DFT results

| Formula | Symmetry | Case | Method | Remark | Result | measured |
|---|---|---|---|---|---|---|
| TaCo₂ | Fd3̄m, No. 227 | Ni_Co, site fraction 1/16 | DFT (PBEsol) | - | lattice parameter a 6.640 Å; mean dopant–neighbour distance over the 6 closest atoms 2.354 Å; lattice volume change on a per-atom basis 0.089 % | - |
| Cd₂V₂O₇ (1 1 0) surface | C2/m, No. 12 | 5.5-Å-thick slab | DFT (PBE) | - | IP 7.2 eV | - |
| A15 Nb₃Ge | - | Cᵢ×, supercell size: 32 atoms | DFT (PBEsol) | doubtful | near-Fermi-level density of states (DOS, window half-width ≈ 0.4 eV) 0.822 states/eV per atom | - |
| GaAlN2 | P3m1 | (11-20) surface, 7.9 Å film | PBE0@PBE | - | IP 7.0 eV | - |
| HfSe₂ | - | ultrathin sheet | DFT (PBE) | - | E_vac − E_CBM 4.9 eV | - |
| AuSb₂ | Pa3̄, No. 205 | Bi_Sb, site fraction 1/16 | PET-OMat-S (machine-learned potential) | - | substitution energy E_sub 0.0 eV | - |
| NbSiC₂ (112̄0) surface | R3m, No. 160 | 9.6-Å-thick slab | DFT (PBE) | - | work function φ 3.9 eV | - |
| La₂YLuO₆ (112̄0) surface | P3m1, No. 156 | 3.8-Å-thick slab | DFT (PBEsol) | - | IP 4.5 eV | - |
| ZrGa2-type TiAl₂ (0 1 0) surface | - | 18.1-Å-thick slab | DFT (PBEsol) | - | surface energy 1.7 J/m^2 | - |
| MgHgSeTe | R3m | (11-20) surface, 8.9 Å film | DFT (PBE) | - | IP 5.5 eV | - |
| AgCuIn₄ | I422, No. 97 | In_Cu×, supercell size: 24 atoms | optB88-vdW | doubtful | near-Fermi-level density of states (DOS, window half-width ≈ 0.4 eV) 0.374 states/eV per atom | - |
| CaGeN2 | I-42d | (110) surface, 7.7 Å film | HSE06@PBE | - | E_vac − E_CBM 2.2 eV | - |
| vacancy-ordered double perovskite Cs2TeCl6 | Fm-3m | (111) surface, 18.1 Å film | HSE06@PBE | - | calculated band gap 3.5 eV | bulk Cs2TeCl6 (Fm-3m): optical gap 3.15 eV (powder, 300 K, UV-vis absorption) |
| GaBi | P4/nmm | (100) surface, 11.7 Å film | DFT (PBE) | - | average nearest-neighbour interatomic distance 2.896 Å; height difference between the highest and lowest nuclei in the film 9.424 Å; minimum interatomic distance 2.838 Å | - |
| MgZnO2 | C2/m | (010) surface, 6.0 Å film | PET-OMAD-S (machine-learned potential) | - | surface energy 1.8 J/m^2 | - |
| GaAl₂Bi₃ (0 1 0) surface | Imm2, No. 44 | 13.5-Å-thick slab | revPBE | - | IP 3.9 eV | - |